Simulation summary

Crystal; Space group; Theory; Atomic volume [Å^3/atom]; observed
BiNbO4; Cmc21; r2SCAN; 13.9; BiNbO4 (P-1): volume 13.55 Å³/atom (diffraction)
O13 Ti10; C2/m, no. 12; r2SCAN; 10.1; -
L21 Ru2VGe; -; r2SCAN+rVV10; 13.3; -
Ti4NbN5; I4/m; r2SCAN; 9.8; -
As15 B2 F2 In15 S62; P1, no. 1; r2SCAN+rVV10; 24.6; -
La1 Li2 Pt3; P6/mmm, no. 191; r2SCAN; 16.9; -
C2 Sc1 U1; R-3m, no. 166; r2SCAN; 14.5; -
W2Be; I4/mcm; r2SCAN; 13.0; -